Computed values

Crystal, Space group, Case, Functional, Remark, Result, experiment
two layers of pseudomorphic Pt on Ir(111), -, -, r²SCAN+rVV10, the added element's arrangement is assumed, E_vac − E_F 5.84 eV, -
NiAl, Pm-3m, "(210) surface, unreconstructed, vicinal to (110), lowest-energy edge termination in PBEsol at midway chemical potentials, whose least coordinated atom is Al with 8 neighbours, with 0.5 more Al atoms per period than the crystal and its terraces would have", RPBE on rescaled PBEsol geometries, not checked against measurements, E_vac − E_F 4.23 eV, "NiAl (CsCl structure (B2), Pm-3m): work function = 4.81 eV ((110) face, photoemission low-energy cutoff)"
CuAl₂(310), "I4/mcm, #140", "outer planes as cut: Al/Al/Cu2/Al at depths of 0.0/0.1/0.4/0.6 Å, axes: 6.0 × 6.0 × 4.9 Å", rev-vdW-DF2, not checked against measurements, E_vac − E_F 4.58 eV, -
TaSi2, P6422, "(10-11) surface, outer planes as cut: Si/Si/Si/Si at depths of 0.0/0.6/0.7/1.3 Å", r²SCAN+rVV10//rev-vdW-DF2, not checked against measurements, E_vac − E_F 5.13 eV, TaSi2 (P6222): work function = 4.71 eV (298 K)
CoSi₂(153), -, "fluorite structure, unreconstructed, terrace ending in a whole Si-Co-Si layer, vicinal to (111), third lowest-energy edge termination in PBEsol at midway chemical potentials, whose least coordinated atom is Co with 4 neighbours, with 1 fewer Si atom per period than the crystal and its terraces would have", LDA on rescaled PBEsol geometries, not checked against measurements, E_vac − E_F 4.69 eV, -
CuAl, C2/m, "(110) surface, outer planes as cut: Al/Al/Cu/Al at depths of 0.0/0.5/0.9/1.3 Å, axes: 12.1 × 4.1 × 6.9 Å", r²SCAN+rVV10//rev-vdW-DF2, not checked against measurements, E_vac − E_F 4.54 eV, -
Cu(100) with Ta in a quarter of its top layer, -, -, RPBE, the added element's arrangement is assumed, E_vac − E_F 4.11 eV, -
Mo, "Im3̄m, #229", "cleavage along a (100) plane decorated with H interstitials, 20.14 H per nm² or 2 per primitive cell of the plane, neutral cell, cut between atomic planes 1.58 Å apart, with H on the relaxed surface after cleaving", r²SCAN, may depend on the slab's thickness; r2SCAN probably overstates the clean faces' magnetism, E_vac − E_F (of the face with H) 4.79 eV, -
MoSi₂, -, "crystal surface cut parallel to the (3 2 1̄) plane, C11b structure, unreconstructed, vicinal to (110), lowest-energy edge termination in PBEsol at midway chemical potentials, whose least coordinated atom is Si with 5 neighbours, stoichiometric", LDA on rescaled PBEsol geometries, not checked against measurements, E_vac − E_F 4.54 eV, -
HfSi(011), "Pnma, #62", "outer planes as cut: Hf2/Hf2/Si2/Si2 at depths of 0.0/0.8/1.6/2.2 Å, axes: 6.9 × 3.8 × 5.2 Å", RPBE//rev-vdW-DF2, not checked against measurements, E_vac − E_F 3.78 eV, -
Pt(111) under 1.5% of biaxial compression, -, -, r²SCAN+rVV10, the program warned about an electronic state, E_vac − E_F 5.85 eV, -
Bi(011̄2), "R3̄m, #166", "A7 structure, 16.6 Å slab, relaxed in the 1×1 cell, cut between atomic planes 3.07 Å apart", r²SCAN, may depend on the slab's thickness, E_vac − E_F 4.07 eV, "Bi (rhombohedral, R-3m): work function = 4.34 eV"